Computed values

Sc<sub>2</sub>Ni<sub>2</sub>Te (No. 187) by r²SCAN (remark: without LO-TO splitting) -> top zone-centre optical mode 258 cm^-1
Sc3SnTe2 (Immm) by rev-vdW-DF2 (remark: without LO-TO splitting) -> top zone-centre optical mode 214 cm^-1
TiSi (No. 123), in the TiAl lattice by r²SCAN (remark: without LO-TO splitting) -> top zone-centre optical mode 275 cm^-1
MnFe2Al3 (P4/mmm) by r²SCAN (remark: doubtful: it relaxed to a cell whose proportions differ from the given one's by over 8%; without LO-TO splitting) -> top zone-centre optical mode 365 cm^-1
CaTeO4 (P2/c), on the lattice of CaWO4 by r2SCAN+D3(BJ)-ATM (remark: without LO-TO splitting) -> top zone-centre optical mode 835 cm^-1
Ba2Sc2AsP (Imma) by r²SCAN (remark: without LO-TO splitting) -> top zone-centre optical mode 300 cm^-1
La<sub>2</sub>Rh (No. 166), -2.4% (0001) biaxial strain, out-of-plane dimension fixed by GGA-PBEsol (remark: doubtful: it relaxed to a cell whose proportions differ from the given one's by over 8%; without LO-TO splitting) -> top zone-centre optical mode 139 cm^-1
orthorhombic SrCuO<sub>2</sub>, +3.6% shear deformation between [010] and [001] by GGA-PBEsol (remark: without LO-TO splitting) -> top zone-centre optical mode 578 cm^-1 [expt.: unstrained SrCuO2 (Cmcm): highest zone-centre phonon = 580 cm⁻¹ (single crystal, polarized far-infrared reflectivity fit)]
K5H4F (R-3m), +3.6% shear strain between [0001] and [11-20] by HSE (remark: without LO-TO splitting) -> top zone-centre optical mode 806 cm^-1
CdZnPbO4 (Imma) by r²SCAN (remark: without LO-TO splitting) -> top zone-centre optical mode 554 cm^-1
BaCaZnCd (No. 216) by GGA-PBEsol (remark: without LO-TO splitting) -> top zone-centre optical mode 136 cm^-1
Sr<sub>2</sub>InSi (No. 38) by HSEsol (remark: without LO-TO splitting) -> top zone-centre optical mode 247 cm^-1
Ba<sub>2</sub>MgTeO<sub>6</sub> (No. 225) by r²SCAN (remark: without LO-TO splitting) -> top zone-centre optical mode 722 cm^-1 [expt.: highest zone-centre phonon = 724 cm⁻¹ (powder, Raman)]
ZrRhPtPd (No. 47) by HSE (remark: without LO-TO splitting) -> top zone-centre optical mode 207 cm^-1
HfTiMoCo (No. 99), in the HfTiMoPt lattice by MACE-MPA-0 (machine-learned potential) (remark: without LO-TO splitting) -> top zone-centre optical mode 220 cm^-1
ScBrI<sub>2</sub> (No. 12), under 6 GPa pressure by rVV10 (remark: without LO-TO splitting) -> top zone-centre optical mode 282 cm^-1